DFT results

| crystal | space group | case | experiment | theory | remark | result |
|---|---|---|---|---|---|---|
| Bi3SbSe6 | - | neutral Bi vacancy (site 2 of 3) in a sheet, 20-atom cell | - | TPSS | doubtful | total spin moment per cell 0.932 Bohr magnetons |
| Pb4C3Ge | P3m1 | (11-20) surface, 3.9 Å film | - | GGA-PBE | - | ⟨d<sub>NN</sub>⟩ 2.267 Å; distance between the top and bottom atomic planes of the slab 3.497 Å; shortest interatomic distance 2.194 Å |
| ordered Sr<sub>0.5</sub>Ca<sub>0.5</sub>Pb<sub>3</sub> | P4/mmm | - | - | r²SCAN+rVV10 | doubtful | DOS within ~0.4 eV of E<sub>F</sub> 0.431 states/eV per atom |
| zinc blende GaP | - | - | volume 20.24 Å³/atom (diffraction) | GGA-PBE | - | cell volume per atom 20.8 Å3/atom |
| Cu<sub>3</sub>InY<sub>2</sub>O<sub>6</sub> | C2/m | - | - | GGA-PBEsol | - | formation enthalpy -2.01 eV per atom |
| Na3As-type Li<sub>3</sub>P(11-20) | - | 10.6 Å film | - | SevenNet-l3i5+D3(BJ) (machine-learned potential) | - | E<sub>surf</sub> 1.18 J m-2 |
| ordered NiGe<sub>0.5</sub>Si<sub>0.5</sub> | - | (100)-oriented film, about 9 Å thick | - | GGA-PBE | - | DOS within ~0.2 eV of E<sub>F</sub> 0.379 states/eV per atom |
| MgCdIn4O8 | F-43m | - | - | GGA-PBEsol | - | cell volume per atom 13.4 Å3/atom |
| ordered FeSe<sub>0.5</sub>S<sub>0.5</sub> | - | 2D form | - | WC | doubtful: the cell and its end members may not have kept one structure | E<sub>mix</sub> (reference: FeS and FeSe sheets of the same type) -4.917 meV atom⁻¹ |
| YIn3 | - | (111) film, about 10 Å thick | - | GGA-PBEsol | doubtful | DOS within ~0.2 eV of E<sub>F</sub> 0.483 states/eV per atom |
| Te(0001) | P3<sub>1</sub>21 | 4.0 Å film | bulk Te (P3121): band gap 0.33 eV | r²SCAN | - | theoretical band-gap energy 0.00 eV |
| alpha-quartz SiO2 | P3121 | - | formation enthalpy -217.5 kcal/mol, or -3.144 eV/atom (quartz, 298 K) | r²SCAN | - | formation enthalpy -3.02 eV per atom |
| TiSn3S8 | R-3m | In substituting for Sn, 1 in 6 | - | r²SCAN | - | theoretical largest E<sub>g</sub> near the Fermi energy 0.880 eV; theoretical energy of the lowest unoccupied state relative to the highest occupied state 0.000 eV |
| face-centered cubic Au | - | - | volume 16.96 Å³/atom (diffraction) | RPBE | - | cell volume per atom 18.8 Å3/atom |
| W3MoSi8 | C2/m | neutral W vacancy (site 1 of 2), 36-atom cell | - | r²SCAN | - | DOS within ~0.4 eV of E<sub>F</sub> 0.090 states/eV per atom |
| galena (PbS) | Fm-3m | (110) surface plane, 10.6 Å film | bulk PbS (rocksalt, Fm-3m): smallest direct gap 0.41 eV (300 K) | revPBE | - | theoretical smallest valence-to-conduction band gap at the same k-point 0.178 eV |
| Pd<sub>2</sub>Zr<sub>4</sub>O | Fd-3m | O-site F, 1 in 4 | - | GGA-PBEsol | - | unit-cell parameter a 12.42 Å; average bond length at the dopant site (6 nearest neighbors) 2.408 Å; lattice volume change on a per-atom basis 0.942 % |
| Rb2O6IBr | R3m | neutral O interstitial, 30-atom cell, from the pure elements | - | r²SCAN | - | formation enthalpy 1.74 eV |
| Ni<sub>2</sub>Co(0001) | P-3m1 | 18.0 Å film | - | r²SCAN | - | work function 4.76 eV |
| In<sub>2</sub>BP<sub>3</sub> | Imm2 | - | - | HSE | - | theoretical band-gap energy 0.92 eV |
| aragonite-type LaBO<sub>3</sub>(010) | - | 5.1 Å film | - | PBE+D3 | doubtful: it includes the strain energy of another functional's geometry | E<sub>surf</sub> 1.59 J m-2 |
| ordered AgBr<sub>0.25</sub>Cl<sub>0.75</sub> | Pm-3m | - | - | DFT-LDA | doubtful: it includes the strain energy of another functional's geometry | mixing energy relative to AgBr and AgCl in the Fm-3m structure 6.983 meV atom⁻¹ |
| B2 AlNi | Pm-3m | Al-site Ga, 1 in 16 | - | PET-OMAD-S (machine-learned potential) | - | substitution energy 0.50 eV |
| ordered Hf<sub>0.75</sub>Zr<sub>0.25</sub>O<sub>2</sub> | I-42m | neutral interstitial H, 24-atom cell, from the pure elements | - | SevenNet-l3i5 (machine-learned potential) | - | formation enthalpy 1.91 eV |